crystal & symmetry & case & theory & remark & result & experiment \\
\hline
AuCu4Sn & F-43m & - & RPA@r2SCAN & doubtful: it includes the strain energy of another functional's geometry & heat of formation -0.01 eV atom⁻¹ & - \\
1T-PdSe2 & P-3m1 & at 15 GPa & LDA & - & average volume per atom 16.5 A^3/atom & PdSe2 (Pbca) at ambient pressure: volume 21.20 Å³/atom (diffraction) \\
Ga$_2$AlN$_3$ & P3m1, No. 156 & P = 20 GPa & G0W0+BSE & - & n at 589 nm including e–h interaction 2.175 & - \\
Mg$_2$YSbO$_6$ & R$\bar{3}$, No. 148 & - & EV93 & - & m$_h$* (harmonic average over directions) 2.123 m₀ & - \\
Ti4N & Pm-3m & - & PBEsol & - & density of states within about 0.2 eV of the Fermi energy 0.974 states/eV per atom; shear modulus (VRH average) 89.61 GPa; VRH Young's modulus 228.7 GPa; elastic tensor component C$_{11}$ 279.7 GPa; elastic tensor component C$_{12}$ 115.2 GPa; elastic tensor component C$_{44}$ 94.87 GPa & - \\
ZrTaTi$_2$Si$_4$ & Pm, No. 6 & - & HSE06 & doubtful: it includes the strain energy of another functional's geometry & heat of formation -0.79 eV atom⁻¹ & - \\
InGa$_2$AlP$_4$ & P$\bar{4}$m2, No. 115 & biaxial ε$_∥$ = -0.5%, (001) plane & TM & - & calculated direct gap E$_g$,dir 1.437 eV & - \\
MgZn$_5$S$_3$Se$_3$ & P3m1, No. 156 & biaxial ε$_∥$ = +1.2%, (0001) plane & HSE06 & - & calculated direct gap E$_g$,dir 2.781 eV & - \\
Zn$_3$Se$_2$Te & P3m1, No. 156 & - & PET-OMAD-S (machine-learned potential) & - & shear modulus (VRH average) 25.94 GPa; VRH Young's modulus 67.54 GPa; elastic tensor component C$_{11}$ 94.10 GPa; elastic tensor component C$_{12}$ 43.16 GPa; elastic tensor component C$_{13}$ 30.81 GPa; elastic tensor component C$_{33}$ 113.6 GPa & - \\
Ti$_3$Zn & P6$_3$/mmc, No. 194 & - & PBEsol & - & density of states within about 0.2 eV of the Fermi energy 1.425 states/eV per atom; shear modulus (VRH average) 50.07 GPa; VRH Young's modulus 131.8 GPa; elastic tensor component C$_{11}$ 182.2 GPa; elastic tensor component C$_{12}$ 100.6 GPa; elastic tensor component C$_{13}$ 75.88 GPa & - \\
27R-carborundum & - & biaxial ε$_∥$ = -1.6%, (0001) plane & PBEsol & without LO-TO splitting & highest-frequency Γ mode without LO–TO splitting 958 cm⁻¹ & unstrained SiC (3-layer polytype, F-43m): highest zone-centre phonon 795 cm⁻¹ (Raman) \\
CuAg$_2$Ni$_3$O$_6$ & C2/m, No. 12 & - & PBEsol & - & heat of formation -0.51 eV atom⁻¹ & - \\
KBaAgVSe4 & I-4 & - & PBEsol & - & average volume per atom 28.0 A^3/atom & - \\
chlorine monofluoride & P2$_1$/c, No. 14 & P = 1.5 GPa & HSE06+D3 & - & average volume per atom 18.4 A^3/atom & - \\
Ti$_3$Si$_4$C$_7$ & R3m, No. 160 & biaxial ε$_∥$ = +1%, (10$\bar{1}$0) plane & r2SCAN+D3(BJ) & - & calculated VBM–CBM gap 0.95 eV & - \\
SrAgIn & Imm2, No. 44 & -2.25% equibiaxial strain in (001), other strain components zero & PET-OMAD-S (machine-learned potential) & - & lowest zone-center optical phonon frequency (negative if imaginary) 65.59 cm⁻¹ & - \\